rhombohedral ordered Na0.5Li0.5NbO3 in R3, rhombohedral
functional: PW91
atomic volume: 11.8 A^3/atom

PbZnS2 in R3m, (11-20) surface, 7.8 Å film
functional: HSE06@PBE
calculated band gap: 2.47 eV

monoclinic ordered W0.5Mo0.5GeSi in Cm, monoclinic, neutral vacant silicon site (Va_Si) (next to 5 Ge, 3 Mo and 2 W), 36-atom supercell
functional: DFT-PBE
average displacement of first-nearest-neighbor atoms away from the defect site: -0.028 Å
largest atomic shift in the host crystal: 0.207 Å

orthorhombic W3VS8 in Pmm2, orthorhombic, neutral antisite vanadium on the tungsten sublattice (site 2 of 3), relative to the pure elements, supercell of 24 atoms
functional: rev-vdW-DF2
remark: doubtful: it includes the strain energy of another functional's geometry
formation energy: -0.09 eV

B6C3SeS2, neutral antisite boron on the carbon sublattice (B_C) in a sheet, 36-atom supercell
functional: DFT-PBEsol
remark: doubtful
E_vac − EF: 4.88 eV

trigonal TaPtS3Se in P3m1, trigonal, arsenic on the sulfur site (As_S) (site 2 of 3), substitution level 1/12
functional: rev-vdW-DF2
remark: doubtful: it includes the strain energy of another functional's geometry
substitution energy E_sub: 1.06 eV

rhombohedral Si in R-3m, rhombohedral, substitutional germanium impurity (Ge_Si), doped at 1 in 32, biaxially strained by +1% in the (111) plane
functional: HSE06@PBE
remark: doubtful: the k-points may have missed a band edge, or a crossing of bands
calculated largest spacing between adjacent energy levels near the Fermi level: 1.115 eV
calculated occupied-unoccupied gap: 1.115 eV
observed: undoped Si (diamond, Fd-3m): band gap = 1.14 eV

hexagonal TiNiSi in P-62m, hexagonal
functional: MACE-MPA-0 (machine-learned potential)
remark: doubtful: it relaxed to a cell whose proportions differ from the given one's by over 8%
atomic volume: 13.2 A^3/atom
observed: TiNiSi (Pnma): volume = 13.19 Å³/atom (diffraction)

D022 TiAl3 in I4/mmm, Nb substituting for Ti, 1 in 9
functional: DFT-r2SCAN
DOS near EF (about ±0.4 eV): 0.382 states/eV per atom

body-centered tetragonal Sn in I4/mmm, tetragonal
functional: DFT-PBE
DOS near EF (about ±0.2 eV): 0.539 states/eV per atom
Fermi velocity averaged over the Fermi surface: 14.89 10⁵ m/s

BiSbSe2I2 in Pmc21, sheet, 2 layers
functional: HSE06@PBE
calculated band gap: 2.03 eV

PbCdS2 in R-3m, (11-20) surface, 8.0 Å film
functional: HSE06@PBE
VBM depth below vacuum: 5.32 eV

trigonal FePtNi in P3m1, trigonal
functional: SevenNet-l3i5 (machine-learned potential)
bulk modulus K: 200 GPa

trigonal MoVSSe3 in P3m1, trigonal, neutral vacant selenium site (Va_Se) (site 3 of 3), relative to the pure elements, supercell of 24 atoms
functional: DFT (LDA)
remark: doubtful: it includes the strain energy of another functional's geometry
formation energy: 3.19 eV

monoclinic ordered As2S1.5Se1.5 in Cm, monoclinic
functional: DFT (LDA)
remark: doubtful
harmonic mean of the directional hole effective masses: 0.622 mₑ

rhombohedral ordered AlP0.875As0.125 in R3m, rhombohedral, neutral vacant aluminum site (Va_Al) (site 5 of 8), 48-atom supercell
functional: B3LYP
remark: doubtful: the moment doesn't fit the electron count, so bands are partly filled on this k-mesh
calculated largest spacing between adjacent energy levels near the Fermi level: 1.345 eV
calculated occupied-unoccupied gap: 0.000 eV
cell spin magnetic moment: 2 μ_B
highest spin magnetic moment among all atomic sites: 0.298 μ_B

cubic AgCdSb in F-43m, cubic
functional: DFT-PBE
atomic volume: 24.9 A^3/atom

monoclinic CoNi4Cu in Cm, monoclinic
functional: rSCAN
remark: doubtful: it includes the strain energy of another functional's geometry
ΔEf: 0.06 eV/atom

rhombohedral ordered Ge0.875Si0.125 in R3, rhombohedral, antimony on the germanium site (Sb_Ge) (site 2 of 3), substitution level 1/28
functional: DFT-PBEsol
unit cell dimension a: 9.810 Å
c-axis lattice parameter: 6.018 Å
average nearest-neighbor distance at the 4-coordinate dopant site: 2.657 Å
volume change per atom: 1.667 %

monoclinic Ga3NPAs in Cm, monoclinic
functional: DFT-PBE
DOS near EF (about ±0.4 eV): 0.029 states/eV per atom

rhombohedral ordered GaTe0.5Se0.5 in R3m, rhombohedral, isolated sheet, 1L nanosheet
functional: PBE+D3
calculated band gap: 1.24 eV
observed: GaTe0.5Se0.5 (alloy, monoclinic, C2/m): band gap = 1.8 eV (nanostructure, photoluminescence)

tetragonal SrTiO3 in I4/mcm
functional: MACE-MPA-0 (machine-learned potential)
ΔEf: -3.30 eV/atom
observed: SrTiO3 (Pm-3m): formation enthalpy = -1672.4 kJ/mol (298 K)

orthorhombic ordered Si1.5Sn0.5C in Cmc2_1, orthorhombic
functional: DFT-PBEsol
density ρ: 4.537 g/cc
mean distance to the closest neighbouring atom: 2.011 Å
unit cell dimension a: 3.097 Å
lattice constant b: 18.34 Å
c-axis lattice parameter: 5.848 Å
mean separation ⟨d⟩ between tin and its 4 closest neighbors: 2.603 Å

monoclinic NbWTi2O8 in Pm, monoclinic
functional: DFT (LDA)
ΔEf: -3.03 eV/atom

orthorhombic ordered Ga0.8Al0.2P in Imm2, orthorhombic
functional: GFN1-xTB (tight binding)
G_VRH: 38.60 GPa
VRH Young's modulus: 97.57 GPa
isotropic Poisson ratio (VRH): 0.264
estimated Vickers hardness (empirical correlation): 5.828 GPa

cubic SrCaOsH6 (110) surface in F-43m, cubic, 5.2 Å thick film
functional: HSE06@PBE
VBM depth below vacuum: 4.64 eV

tetragonal MgSn3O4 in I4mm, tetragonal, neutral vacant oxygen site (Va_O), relative to the pure elements, supercell of 32 atoms
functional: MACE-MPA-0+D3(BJ) (machine-learned potential)
formation energy: 4.12 eV

monoclinic AlNi5 in C2/m, monoclinic
functional: DFT-PBE
calculated band gap: 0.00 eV

4H-Ge in P6_3/mmc, hexagonal, neutral hydrogen in an interstitial position (H_i), relative to the pure elements, supercell of 72 atoms
functional: DFT-PBE
remark: doubtful: it includes the strain energy of another functional's geometry
formation energy: 1.44 eV

In4Ga2Se3S3, isolated sheet
functional: DFT-PBEsol
remark: doubtful: it includes the strain energy of another functional's geometry
enthalpy of mixing from the two-dimensional end members In2GaSe3 and In2GaS3 of the same structure type: 5.961 meV atom⁻¹

monoclinic OsSbS in P2_1/c, monoclinic
functional: DFT-PBEsol
ΔEf: -0.32 eV/atom

Rh (111) surface, 10.9 Å thick film
functional: DFT-r2SCAN
DOS near EF (about ±0.2 eV): 1.473 states/eV per atom